Computed values

Crystal	Symmetry	Theory	Cell volume per atom [Å³ per atom]	measured
SnNiSc	F-43m	DFT (PBEsol)	19	SnNiSc (Pnma): volume 18.03 Å³/atom (diffraction)
PtSnS4	P2/m	DFT (PBEsol)	20	-